DFT results

Formula	Symmetry	Method	Volume [A^3/atom]	experiment
As2O7Zr	P21	DFT (r2SCAN)	14.4	-
Sr3WO6	P21/c	hybrid DFT (HSE06)	14.7	-
BeF6Ni	R-3	HSEsol	9.1	-
Cd8Hg3Se4TcTe8	Cm	r2SCAN+rVV10	32.5	-
Ni4OsPt10Zn	P4/mmm	DFT (r2SCAN)	14.0	-
ReSiW5	P4/nmm	DFT (r2SCAN)	15.2	-
Au2O7Rh2	Fd-3m	DFT (r2SCAN)	11.4	-
BiCs3Se3	P213	r2SCAN+rVV10	41.8	-
Ga14O33Sr12	I-4	hybrid DFT (HSE06)	17.0	-
Heusler Co2SnV	-	DFT (r2SCAN)	13.3	volume = 13.46 Å³/atom (diffraction)
CsScGaThTe2	P3m1	DFT (r2SCAN)	34.4	-
Ba6CoPd24Y6Zn8	Pm-3m	DFT (r2SCAN)	20.0	-
HfLi2MnO4	I-4m2	r2SCAN+U	10.4	-
AlCd2O6Ta	R3	DFT (r2SCAN)	11.8	-
Al7FMnNb8O31	Cm	DFT (r2SCAN)	12.0	-
S21Ta10	Pmma	r2SCAN+rVV10	19.7	-
IrSi2	P4/mbm	DFT (r2SCAN)	15.0	-
Na2W2O7	P21/c	DFT (r2SCAN)	13.6	Na2W2O7 (Cmce): volume = 14.36 Å³/atom (diffraction)
ordered Mg0.5Cd0.5As2	P2221	DFT (r2SCAN)	24.8	-
Ir3Y	Pbcm	DFT (r2SCAN)	17.5	-
TlAg14In7Ga6O28	P-3	r2SCANh	13.5	-
WC-type NNb	-	DFT (PBEsol)	10.7	volume = 10.44 Å³/atom (diffraction)
Ir10Cu4Au16Be10Al5	I4/m	DFT (r2SCAN)	13.6	-
GaWTe3	P3	r2SCAN+D4	28.8	-